First-principles data

We ran r2SCAN+rVV10 on CoPtNiSi3 in Pmm2 (-1.2% uniaxial strain along [100]) and found that its density of states within about 0.2 eV of the Fermi level is 0.514 states/eV per atom, its energy relative to the unstrained cell is 0.294 meV/atom and its uniaxial stress, positive in tension is -0.542 GPa.

We ran WC on NiRhPdGa in F-43m (+2% biaxial strain in the (001) plane) and found that its density of states within about 0.2 eV of the Fermi level is 1.119 states/eV per atom, its mean Fermi velocity is 1.731 10⁵ m/s, its spin polarisation near the Fermi level is -60.26 % and its largest spin moment on one atom is 0.541 μB.

When Cu₆InSn in P6̄m2 (lattice parameters set to Ag₆InSn values) is calculated with DFT-LDA, the density of states within about 0.2 eV of the Fermi level is 0.381 states/eV per atom.

We ran GAM on La₂TiZnTa₂O₂ in P4̄m2 and found that its density of states within about 0.2 eV of the Fermi level is 1.221 states/eV per atom.

When CV₂ in P3̄m1 is calculated with HSE06 hybrid DFT, the density of states within about 0.2 eV of the Fermi level is 0.324 states/eV per atom and the mean Fermi velocity is 2.788 10⁵ m/s.

When Fe₃Co₂ in C2/c is calculated with BEEF-vdW, the density of states within about 0.2 eV of the Fermi level is 1.623 states/eV per atom.

We ran BEEF-vdW on Ta2MoS4Se2 in P3m1 and found that its density of states within about 0.2 eV of the Fermi level is 0.631 states/eV per atom.

We ran r2SCAN meta-GGA on W₅Mn₃ in I4/mmm and found that its density of states within about 0.2 eV of the Fermi level is 0.767 states/eV per atom, its spin polarisation near the Fermi level is 51.87 % and its largest spin moment on one atom is 2.785 μB.

We ran HISS on SrMnZnSb in P4/nmm (remark: not the ground state; doubtful: it relaxed to a cell whose proportions differ from the given one's by over 8%) and found that its density of states within about 0.2 eV of the Fermi level is 0.351 states/eV per atom, its spin polarisation near the Fermi level is -43.19 % and its largest spin moment on one atom is 4.558 μB.

When Co₄NiPt₄Cu in Cm (6 GPa) is calculated with HSE12s, the density of states within about 0.2 eV of the Fermi level is 0.320 states/eV per atom, the spin polarisation near the Fermi level is -21.37 % and the largest spin moment on one atom is 2.490 μB.

We ran r2SCAN meta-GGA on HfTaNb₂W₄ in C2/m and found that its density of states within about 0.2 eV of the Fermi level is 0.920 states/eV per atom.

When Lu₂TeS in R3m is calculated with HSEsol+SOC, the density of states within about 0.2 eV of the Fermi level is 0.114 states/eV per atom and the energy relative to the R-3m structure is -47.62 meV/atom.

We ran r2SCAN meta-GGA on NiPdGe₂ in P2₁/m and found that its density of states within about 0.2 eV of the Fermi level is 0.273 states/eV per atom.

We ran DFT (PBEsol) on palladium diselenide (PdSe₂) in Pnnm and found that its density of states within about 0.2 eV of the Fermi level is 0.560 states/eV per atom.

When Au2InBi in P4/mmm is calculated with HSE06 hybrid DFT (remark: doubtful: the k-mesh, or the interpolation on it, may be too coarse), the density of states within about 0.2 eV of the Fermi level is 0.437 states/eV per atom and the mean Fermi velocity is 9.183 10⁵ m/s.

We ran HISS on Pu in Fddd (+2.4% biaxial strain in the (010) plane) (remark: doubtful: it relaxed to a cell whose proportions differ from the given one's by over 8%) and found that its density of states within about 0.2 eV of the Fermi level is 0.370 states/eV per atom, its mean Fermi velocity is 3.306 10⁵ m/s, its energy relative to the unstrained cell is 34.39 meV/atom and its mean in-plane stress, positive in tension is 13.17 GPa.

We ran TM on Hf₂FeIr₃ in Cmmm and found that its density of states within about 0.2 eV of the Fermi level is 0.577 states/eV per atom, its spin polarisation near the Fermi level is -36.61 % and its largest spin moment on one atom is 2.560 μB.

We ran r2SCAN+rVV10 on Cu₃AuSn₆ in R3̄m and found that its density of states within about 0.2 eV of the Fermi level is 0.383 states/eV per atom.

We ran BLYP on MAX-phase Ta₂GaC (+1% biaxial strain parallel to (0001)) and found that its density of states within about 0.2 eV of the Fermi level is 0.454 states/eV per atom, its energy relative to the unstrained cell is 2.404 meV/atom and its mean in-plane stress, positive in tension is 2.638 GPa.

When Ta₉Ir in C2/m (ε_[010] = -2%, uniaxial) is calculated with N12, the density of states within about 0.2 eV of the Fermi level is 0.926 states/eV per atom.

We ran MS2 on Ca₂Au₅Al₂ in P4/mmm (+1% biaxial strain parallel to (100)) (remark: doubtful) and found that its density of states within about 0.2 eV of the Fermi level is 0.416 states/eV per atom.

We ran HSE06 hybrid DFT on Ru4RhNi in P3m1 (at 5 GPa) and found that its density of states within about 0.2 eV of the Fermi level is 0.697 states/eV per atom.

When FeNi in Pmma is calculated with r2SCAN meta-GGA, the density of states within about 0.2 eV of the Fermi level is 0.645 states/eV per atom, the mean Fermi velocity is 3.825 10⁵ m/s, the spin polarisation near the Fermi level is -56.03 % and the largest spin moment on one atom is 2.913 μB. In the lab, FeNi (alloy, Fm-3m) shows an ordered moment of 2.6 μB (for Fe, neutron diffuse scattering).

We ran DFT (PBEsol) on AlAg₃Cu₄ in Pmm2 and found that its density of states within about 0.2 eV of the Fermi level is 0.278 states/eV per atom.